formula  symmetry  functional  formation energy [eV per atom]  experiment
popovite (Cu5O10As2)  -  r2SCAN+U  -1.08  -
Co17Al15  P4/mmm  DFT-r2SCAN  -0.49  -
TaWSi4  P4/mmm  DFT-r2SCAN  -0.35  -
ThZnSiO  P4/nmm  DFT-HSE06  -1.75  -
PtFe2Mn  P4/mmm, no. 123  DFT-r2SCAN  -0.21  -
CdAg5Si  P4/mmm, no. 123  DFT-r2SCAN  0.09  -
Ga12ZnO19  R-3, no. 148  DFT-r2SCAN  -2.04  -
TiCuGdLaO6  P21/m, no. 11  r2SCAN+U  -3.11  -
Mg11N  P-3m1, no. 164  DFT-r2SCAN  -0.15  -
AlGaSb2  I-42d, no. 122  r2SCAN+rVV10  -0.22  -
cinnabar HgTe  -  DFT-r2SCAN  -0.17  HgTe (F-43m): formation enthalpy -7.6 kcal/mol (298 K)
InAu3Ag3  Imm2, no. 44  DFT-r2SCAN  -0.09  -
WNbO2Cl4  Cm, no. 8  optB86b-vdW  -1.77  -
InGa10N11  Imm2  DFT-r2SCAN  -0.58  -
L12 TiPd3  Pm-3m  DFT-r2SCAN  -0.65  TiPd3 (P63/mmc): formation enthalpy -260 kJ/mol (powder, direct synthesis calorimetry)
AlGaB2As4  I-4, no. 82  DFT-r2SCAN  -0.20  -